Calculated properties

Formula & Symmetry & Method & Remark & Formation energy [eV per atom] & experiment \\
\hline
rutile-type zirconium dioxide & #136 & SevenNet-l3i5 (machine-learned potential) & - & -3.29 & ZrO2 (P21/c): formation enthalpy = -1101 kJ/mol (at 298.15 K) \\
W3Mo2Si10 & C2/m & SevenNet-0 (machine-learned potential) & - & -0.48 & - \\
Rb2SrV2O7 & I4/mmm & PBE+U & - & -2.46 & - \\
In2AuNi & #10 & PBEsol & - & -0.20 & - \\
CuAl2-type dimolybdenum boride & - & SevenNet-l3i5 (machine-learned potential) & - & -0.35 & formation enthalpy = -106.8 kJ/mol, or -0.369 eV/atom (tetragonal) \\
Sn4C3Ge & P3m1 & r2SCAN+rVV10 & doubtful: it includes the strain energy of another functional's geometry & 0.71 & - \\
orthorhombic iridium monosilicide & - & PBE & - & -0.68 & formation enthalpy = -129 kJ/mol \\
Ga2CO & #166 & MACE-MPA-0 (machine-learned potential) & - & -0.18 & - \\
Ba2MgTe3 & P-6 & PBEsol & - & -1.08 & - \\
NaBH4 (sodium borohydride) & #63 & PET-MAD-S 1.6 (machine-learned potential) & - & -0.33 & NaBH4 (Fm-3m): formation enthalpy = -183 kJ/mol (298 K) \\
Gd2GeMoO8 & #82 & PBE+U & - & -2.93 & - \\
Ge4SSe3 & #6 & rev-vdW-DF2 & - & -0.28 & - \\